compound  symmetry  system  lab value  method  shear modulus μ [GPa]  Young's modulus [GPa]
NaLiTeO4  P2/m  -  -  r²SCAN+rVV10  34  85.7
Tb2TaB6  #191  -  -  DFT (PBE)  187.6  431
TiCo2Zn  #225  -  -  DFT (PBE)  93  238
K2GdReH6  #225  -  -  DFT (r2SCAN)  37  92
NaMgAs  P4/nmm  -  -  r²SCAN+rVV10  23  58
CsAg2Te2  I4/mmm  -  -  r²SCAN+rVV10  11  30
ZrV2B2  #65  -  -  DFT (PBE)  106  266
CsPtO2  #12  -  -  DFT (r2SCAN)  12  31
NbAlB  #63  -  -  DFT (PBE)  122.6  300
Y3Sc2Al5B20  #65  -  -  DFT (r2SCAN)  157  368
Li2(BF4)F  #93  -  -  DFT (PBE)  5.5  15
K3V5O14  #157  -  -  r²SCAN+rVV10  24  63
Ti3Mn3BP2  #189  -  -  DFT (r2SCAN)  128  296
GdCdGa  #189  -  -  DFT (r2SCAN)  50  123
ScTiSe2  #164  -  -  DFT (r2SCAN)  52  129
Cr3Ni3SiP2  #189  -  -  DFT (r2SCAN)  87  218
Zr3NiPd2Al3  #189  -  -  DFT (r2SCAN)  68  177
ScNbAl4  #216  -  -  DFT (r2SCAN)  103  242
alpha-B2O3  -  -  B2O3 (amorphous): shear modulus = 6.8 GPa (glass, listed for glass transition range), Young's modulus = 17.4 GPa (293 K)  r²SCAN+rVV10  58  131
TaNbNi4Ir2  #38  -  -  DFT (r2SCAN)  114  300
C40 VSi2  #180  -  shear modulus = 142 GPa, Young's modulus = 342.6 GPa (single crystal, Hill average of measured single-crystal elastic constants)  DFT (PBE)  148  345
LuNi3S4  Pm-3n  no spin  -  DFT (r2SCAN)  44.1  118
TlCo2SbO6  #12  -  -  r²SCAN+rVV10  34  89
BaSrCe2O6  #31  -  -  DFT (r2SCAN)  52  136